As measured, HgSe (F-43m) at ambient pressure has a volume of 27.98 Å³/atom (diffraction). Within PBEsol, zinc-blende HgSe in F-43m (at 8 GPa) is found to have a volume per atom of 25.8 Å3/atom.
LiBaAs in P-6m2 (at 1 GPa) was studied in LDA, where its volume per atom equals 25.0 Å3/atom.
In the lab, MgTiO3 (R-3) at ambient pressure shows a volume of 10.25 Å³/atom (diffraction). ilmenite magnesium titanate (at p = 5 GPa) was studied in PBEsol, where its volume per atom equals 9.9 Å3/atom.
In experiments on MgGeO3 (R-3) at ambient pressure, the volume is 9.67 Å³/atom (diffraction). Within PBEsol, ilmenite-type magnesium metagermanate in No. 148 (at p = 8 GPa) is found to have a volume per atom of 9.4 Å3/atom.
trigonal W₂Ta in No. 164 was studied in EAM (force field), where its volume per atom equals 16.5 Å3/atom.
Experiment gives Ga2S3 (Cc) a volume of 21.34 Å³/atom (294 K, diffraction). Within PBE, monoclinic gallium(III) sulfide is found to have a volume per atom of 23.1 Å3/atom.
tetragonal GaScIn₂N₄ in No. 119 was studied in MACE-MPA-0 (machine-learned potential), where its volume per atom equals 11.9 Å3/atom.
Within PET-OMat-S (machine-learned potential), hexagonal Zr₂RuC in No. 194 is found to have a volume per atom of 15.8 Å3/atom.